Crystal; Symmetry; System; observed; Functional; Remark; Result
beta-tridymite silicon dioxide; -; under 4 GPa; SiO2 (phase not stated) at ambient pressure: band gap 8.6 eV (bulk); PBE0@PBE; -; calculated band gap 8.0 eV
zincblende cadmium(II) oxide; -; -; CdO (rocksalt, Fm-3m): highest zone-centre phonon 262 cm⁻¹ (infrared measurements); LDA; without LO-TO splitting; highest zone-center phonon 354 cm-1
AlB2Sb3; P-3m1; -; -; PBE+D3; -; density of states within about 0.4 eV of the Fermi level 0.357 states/eV per atom
tetragonal AlScN2; P4/mmm; +1.6% equibiaxial strain in (110); -; PBEsol; -; volume 10 Å³/atom
rutile SnO2; P42/mnm; +0.75% shear strain between [100] and [001]; unstrained SnO2 (P42/mnm): band gap 3.5 eV (approximate); LDA; -; calculated smallest direct gap 0.522 eV
ZrSe2; -; sheet; -; PBEsol; without LO-TO splitting; highest zone-center phonon 257 cm-1
rhombohedral indium; R-3m; -; In (I4/mmm): volume 26.02 Å³/atom (diffraction); LDA; -; volume 25 Å³/atom
rhombohedral PbMgSSe; R3m; -; -; PBE; -; "hole mass (harmonic mean over directions) 0.300 m_e; shear modulus (Hill average) 29.82 GPa; Young's modulus (Hill average) 76.08 GPa; elastic constant C11 90.78 GPa; elastic constant C12 37.12 GPa"
InGaSSe; R3m; +1.6% biaxial strain in the (0001) plane, other dimensions held; -; PBE+D3; -; calculated band gap 0.4 eV
trigonal Sn4C9Si3; P3m1; under 2 GPa; -; PBE; -; density of states within about 0.4 eV of the Fermi level 0.168 states/eV per atom
alpha-silicon nitride; -; -; optical gap 5.6 eV (powder, diffuse reflectance edge); HSE06@PBE; -; calculated band gap 6.1 eV
Au3InSn4; P-3m1; -1.5% biaxial strain in the (11-20) plane; -; LDA; -; calculated band gap 0.0 eV